Simulation summary

Within GW (G₀W₀@PBE), rock-salt NaBr (space group Fm-3m) (under an applied pressure of 6 GPa) is found to have a calculated E_g of 7.04 eV. As measured, NaBr (Fm-3m) at ambient pressure has a band gap of 7.1 eV. Pb3STe2 (space group I4/mmm) was studied in HSE06@PBE, where its calculated E_g equals 0.45 eV.